{"compound": "ordered TaW0.5Mo0.5As2", "space_group": "Amm2, #38", "method": "HSE06", "calculated band gap [eV]": 0.0}
{"compound": "wurtzite beryllium telluride", "system": "+1.5% equibiaxial strain in (11-20)", "method": "DD-RSH-CAM", "calculated band gap [eV]": 3.0, "observed": "unstrained BeTe (F-43m): band gap 2.8 eV (indirect)"}
{"compound": "LiTi2Ir3", "space_group": "P4/mmm, #123", "method": "PBEsol", "calculated band gap [eV]": 0.0}
{"compound": "1T-SnSe2", "space_group": "P-3m1", "system": "+2% uniaxial strain along [0001]", "method": "HSE06+D3(BJ)", "calculated band gap [eV]": 1.3, "observed": "unstrained SnSe2 (P-3m1): band gap 1.23 eV (piezoreflectance and absorption)"}
{"compound": "CrAlCl6", "space_group": "R-3, #148", "method": "PBEsol+U+SOC", "calculated band gap [eV]": 1.8}
{"compound": "Ti2Te", "space_group": "P63/mmc, #194", "method": "optB86b-vdW", "calculated band gap [eV]": 0.0}
{"compound": "HfTaNbC3", "space_group": "P3m1", "system": "+2.4% biaxial strain in the (11-20) plane, other dimensions held", "method": "EV93", "calculated band gap [eV]": 0.0}
{"compound": "dititanium nitride", "space_group": "P-3m1, #164", "system": "[11-20], [1-100] shear strain component = +2.4%", "method": "HSE03", "calculated band gap [eV]": 0.0}
{"compound": "Ag2ZnGeS4", "space_group": "Pc, #7", "method": "HISS", "calculated band gap [eV]": 3.0, "observed": "Ag2ZnGeS4 (phase not stated): band gap 2.5 eV (powder)"}
{"compound": "HfTiRuPtSb2", "space_group": "Cc, #9", "system": "under uniaxial strain of +1.6% in the [010] direction", "method": "BEEF-vdW", "calculated band gap [eV]": 0.9}
{"compound": "YNiGa", "space_group": "P-6m2, #187", "method": "HSE06", "calculated band gap [eV]": 0.0}
{"compound": "beryllium", "space_group": "P63/mmc, #194", "system": "[0001], [11-20] shear strain component = +1.8%", "method": "HSE06", "calculated band gap [eV]": 0.0, "observed": "unstrained Be (P63/mmc): band gap 0 eV (a metal, no gap)"}
{"compound": "CuAu-ordered copper indium sulfide", "space_group": "P-4m2, #115", "system": "-1.5% equibiaxial strain in (110)", "method": "LC-ωPBE", "calculated band gap [eV]": 6.2, "observed": "unstrained CuInS2 (phase not stated): band gap 1.55 eV (77 K)"}
{"compound": "Zn4SeTe3", "space_group": "R3m", "method": "HISS", "calculated band gap [eV]": 2.0}
{"compound": "Pt6In2N", "space_group": "Fm-3m, #225", "method": "LDA", "calculated band gap [eV]": 0.0}
{"compound": "tricalcium tungstate", "space_group": "C2/m, #12", "method": "HSE06", "calculated band gap [eV]": 4.6, "observed": "Ca3WO6 (P21/c): band gap 3.6 eV (powder, diffuse reflectance)"}
{"compound": "Sc3Ga", "space_group": "I4/mmm, #139", "method": "HSE06", "calculated band gap [eV]": 0.0}
{"compound": "MnSe", "space_group": "Cmc21", "method": "vdW-DF-C09", "calculated band gap [eV]": 1.5, "observed": "MnSe (NaCl type, Fm-3m): band gap 2.5 eV"}
{"compound": "ZrFeIrIn", "space_group": "F-43m, #216", "system": "lattice fixed to that of TiFeIrIn", "method": "r²SCAN", "calculated band gap [eV]": 0.0}
{"compound": "Sr2Mn2OSe2F2", "space_group": "I4/mmm", "system": "at 12 GPa", "method": "PBEsol+SOC", "calculated band gap [eV]": 0.0}
{"compound": "Rh2Cd3In", "space_group": "Fmmm, #69", "method": "PBEsol", "calculated band gap [eV]": 0.0}
{"compound": "CsRbGe2F6", "space_group": "Pm", "method": "GW (G0W0 from r²SCAN)", "calculated band gap [eV]": 6.4}
{"compound": "ordered Cd0.5Hg0.5S0.25Se0.5Te0.25", "space_group": "Amm2, #38", "method": "HSE06", "calculated band gap [eV]": 0.3}
{"compound": "Na2NiSnTe4", "space_group": "I-4, #82", "method": "AM05+U", "remark": "doubtful: the gap is so narrow that the bands may be crossed or inverted", "calculated band gap [eV]": 0.1}
{"compound": "MoNi2Al", "space_group": "P4/mmm, #123", "system": "[110], [001] shear strain component = +1.5%", "method": "HSE06", "calculated band gap [eV]": 0.0}
{"compound": "MgZnS2", "space_group": "I-42d", "method": "GW (G0W0 from r²SCAN)", "calculated band gap [eV]": 4.5}
{"compound": "thortveitite-type scandium pyrogermanate", "system": "-3% equibiaxial strain in (100)", "method": "optB88-vdW", "calculated band gap [eV]": 4.3}
{"compound": "calcium metagermanate perovskite", "space_group": "Pnma, #62", "system": "-1.5% equibiaxial strain in (100)", "method": "OFR2", "calculated band gap [eV]": 2.6}
{"compound": "MgZn5S2Se4", "space_group": "Cm, #8", "method": "r²SCAN0", "calculated band gap [eV]": 3.8}
{"compound": "MoRh2Zn", "space_group": "I4/mmm", "system": "on the lattice of TaRh2Zn", "method": "PBEsol", "calculated band gap [eV]": 0.0}
{"compound": "antiperovskite La3InO", "method": "r²SCAN", "calculated band gap [eV]": 0.0, "observed": "band gap 0 eV (perovskite, a metal, no gap)"}
{"compound": "ScGa2N3", "space_group": "Immm, #71", "system": "lattice fixed to that of ScIn2N3", "method": "r²SCANh", "calculated band gap [eV]": 1.3}